First-principles data

Formula & Symmetry & Case & Functional & Mean atomic volume [Å3/atom] & measured \\
\hline
DyPtSi & Pnma, #62 & - & r2SCAN meta-GGA & 18.5 & volume 18.26 Å³/atom (diffraction) \\
Na$_{2}$NiO$_{2}$ & Cmc2$_{1}$, #36 & - & r2SCAN+U+rVV10 & 11.5 & volume 11.84 Å³/atom (diffraction) \\
Ce2CO & I41/amd & - & r2SCAN meta-GGA & 16.9 & - \\
Fe$_{5}$Si & P-3m1, #164 & - & r2SCAN meta-GGA & 11.5 & - \\
Na3VO4 & Pmn21 & - & r2SCAN+rVV10 & 14.5 & - \\
LaGd$_{2}$CuO$_{6}$ & P-1, #2 & - & r2SCAN+U & 13.7 & - \\
Ti$_{4}$C$_{3}$Bi & R-3m, #166 & - & r2SCAN meta-GGA & 13.1 & - \\
DyPaO$_{4}$ & P4/mmm, #123 & - & r2SCAN meta-GGA & 12.8 & - \\
In$_{2}$Ti$_{2}$O$_{7}$ & Fd-3m, #227 & - & r2SCANh & 11.1 & - \\
ZnMnF$_{6}$ & R-3, #148 & - & r2SCAN meta-GGA & 11.7 & - \\
CsHgTl$_{4}$ & Pmma, #51 & - & r2SCAN meta-GGA & 35.2 & - \\
Pm$_{3}$Nb$_{2}$N$_{6}$ & I4/mmm, #139 & - & r2SCAN meta-GGA & 14.4 & - \\
Mg$_{2}$Zr & I4/mmm, #139 & - & r2SCAN meta-GGA & 22.2 & - \\
ScHf & P-3m1, #164 & no spin & r2SCAN meta-GGA & 23.4 & - \\
SrCu$_{2}$As$_{2}$ & I4/mmm, #139 & - & r2SCAN meta-GGA & 18.9 & - \\
Pd$_{5}$SnTe$_{2}$ & Pbam, #55 & - & r2SCAN meta-GGA & 18.5 & - \\